- cristobalite-type BPO4: r²SCAN+rVV10 B_0 67 GPa [expt.: bulk modulus 56 GPa (powder, high-pressure X-ray diffraction)]
- GaP, +2.4% isotropic strain within the (001) plane: DFT (PBEsol) B_0 76 GPa [expt.: unstrained GaP (cubic, F-43m): bulk modulus 89 GPa]
- TiTaC2 (space group P4/mmm, #123): DFT (PBEsol) B_0 308 GPa
- Mn2B (space group I4/mcm): DFT (PBEsol) B_0 346 GPa